Calculated properties

formula, symmetry, case, method, remark, result, experiment
tetragonal LaYO2F2, "P4mm, No. 99", -, PBEsol, -, εs 16.0, -
NaInSe2, P-3m1, "-3% biaxial strain in the (0001) plane, other dimensions held", r2SCAN, without LO-TO splitting, maximum zone-center phonon frequency (no LO-TO splitting) 228 1/cm, -
trigonal MgPb3Sn2Te6, "P3m1, No. 156", -, PET-OMAD-S (machine-learned potential), -, lowest zone-center optical phonon frequency (negative if imaginary) 28.21 1/cm, -
hexagonal Sc2TeSeH2, "P-6m2, No. 187", -, PET-OMat-S (machine-learned potential), -, formation energy from the elements -1.08 eV/atom, -
CdP2, Pna21, "-1.5% uniaxial strain along [010], other dimensions held", evGW0@r2SCAN, -, computed band gap 2.18 eV, "unstrained CdP2 (P43212): band gap = 2.02 eV (single crystal, 293 K)"
trigonal NaInTiF6, "P312, No. 149", -, PBEsol, -, εs 14.1, -
1T-tantalum ditelluride, "P-3m1, No. 164", -, LDA, without LO-TO splitting, maximum zone-center phonon frequency (no LO-TO splitting) 218 1/cm, -
BaCaN12, Pm, -, PBEsol, doubtful: two programs disagree under PBEsol, formation energy from the elements -0.22 eV/atom, -